First-principles data

Calculations on Cr5Ge3 in I4/mcm, #140 with revTPSS (remark: in its own antiferromagnetic order) yield a total magnetic moment per atom of 0.00 μB/atom.

Calculations on wurtzite-stannite Cu2CdGeS4 in Pmn21 (on the r2SCAN structure) with r2SCAN with independent particles and HSE06's gap, where absorption reaches 1 per μm yield a calculated optical gap E_opt of 1.77 eV. Experiment gives it a band gap of 2.05 eV (orthorhombic wurtzite-like, quoted from earlier experiment).

Calculations on monoclinic NaSbS2 in C2/c with DFT (r2SCAN) yield a mean atomic volume of 24.4 Å^3/atom. Measurements on NaSbS2 (P-1) find a volume of 23.95 Å³/atom (diffraction).

Calculations on Sb5O7I in P21/c, #14 with PBE0 yield a ΔH_f of -1.21 eV per atom.

Calculations on scheelite-type barium tungsten oxide with revPBE+D3 yield a low-frequency dielectric constant of 9.5. As measured, BaWO4 (I41/a) has a static permittivity of 8.2 (ceramic, microwave).

Calculations on RbCu2VS4 in Ama2, #40 with rev-vdW-DF2 yield a mean atomic volume of 22.4 Å^3/atom. As measured, RbCu2VS4 (Ama2) has a volume of 22.71 Å³/atom (293 K, diffraction).

With PBE+D3, we obtain for CdSiP2 (cadmium silicon diphosphide) in I-42d, #122 (remark: the highest of several in any direction) a wavenumber of the LO mode at the zone centre of 505 cm⁻¹.

Calculations on tetragonal Nb5Ge3 with r2SCAN+D3 yield a cell length a of 10.142 angstrom and a c lattice constant of 5.105 angstrom. In experiments on Nb5Ge3 (I4/mcm), a = 10.165, c = 5.135 Å (tetragonal, X-ray diffraction).